DFT results

According to MACE-MPA-0 (machine-learned potential), cubic cadmium (Cd) (space group Fm3̄m) has a volume of 22.6 Å³ per atom. When Cd (P63/mmc) is measured, the volume is 21.59 Å³/atom (diffraction).
At the DFT-PBEsol level, SrZn2N2 (space group P-3m1) shows a volume of 13.3 Å³ per atom.
According to PET-OMAD-S (machine-learned potential), tetragonal InBN₂ (space group P4̄m2) (-1% biaxial strain parallel to (001)) has a volume of 9.8 Å³ per atom.
At the DFT (LDA) level, cubic HfNiGe (space group F4̄3m) shows a volume of 15.7 Å³ per atom.
According to DFT-PBE, B2 ScAg (space group Pm3̄m) has a volume of 20.3 Å³ per atom. As measured, ScAg (Pm-3m) has a volume of 19.86 Å³/atom (diffraction).
According to LAK, Nb3Sb (space group Pm-3n) has a volume of 19.4 Å³ per atom. In experiments on Nb3Sb (Pm-3n), the volume is 18.19 Å³/atom (diffraction).
According to DFT-PBE, cubic zinc telluride (ZnTe) (space group F4̄3m) has a volume of 29.5 Å³ per atom. In the lab, ZnTe (F-43m) shows a volume of 28.08 Å³/atom (diffraction).
According to PET-OMAD-S (machine-learned potential), In3PSb2 (space group Imm2) has a volume of 31.2 Å³ per atom.